* trigonal yttrium silver zinc phosphide (YAgZnP2) (space group P3m1): DFT (PBEsol) bulk modulus B 95 GPa
* monoclinic ordered ZnSe0.75Te0.25 (space group Cm): DFT (LDA) bulk modulus B 66 GPa
* TaNbBi2 (space group Imm2): DFT (PBEsol) bulk modulus B 125 GPa
* hexagonal MoWO2S2 (space group P-6m2): vdW-DF2 bulk modulus B 69 GPa
* tetragonal cadmium tin arsenide (CdSnAs2) (space group P-4m2): SevenNet-l3i5 (machine-learned potential) bulk modulus B 48 GPa
* tetragonal Bi2O2Te (space group I4/mmm): DFT (PBE) bulk modulus B 71 GPa
* hexagonal Cs2Pt intermetallic (space group P6_3/mmc): DFT (PBEsol) bulk modulus B 18 GPa
* MnPtP (space group F-43m): PET-OMat-S (machine-learned potential) bulk modulus B 122 GPa
* PdTe2 (space group Pa-3): PET-OMat-S (machine-learned potential) bulk modulus B 65 GPa [experiment: PdTe2 (trigonal layered CdI2-type, P-3m1): bulk modulus 62.9 GPa (powder, 300 K, high-pressure XRD)]
* hexagonal lithium calcium phosphide (LiCaP) (space group P-62m): PET-OMAD-S+D3(BJ) (machine-learned potential) bulk modulus B 57 GPa
* wurtzite CdTe (space group P6_3mc): Stillinger-Weber (force field) bulk modulus B 43 GPa [experiment: CdTe (zincblende, F-43m): bulk modulus 42.5 GPa (ultrasonic)]
* Ba3GeSe4 (space group P4/mmm): PET-OMAD-S (machine-learned potential) bulk modulus B 42 GPa
* orthorhombic SnGeSi4 (space group Imm2): GFN1-xTB (tight binding) bulk modulus B 78 GPa
* MgZn4S3Se2 (space group R3m): PET-MAD-S 1.6+D3(BJ) (machine-learned potential) bulk modulus B 68 GPa
* cubic TiSiO4 (space group F-43m): DFT (r2SCAN) bulk modulus B 122 GPa
* cubic platinum cobalt silicide (PtCoSi) (space group F-43m): SevenNet-l3i5 (machine-learned potential) bulk modulus B 190 GPa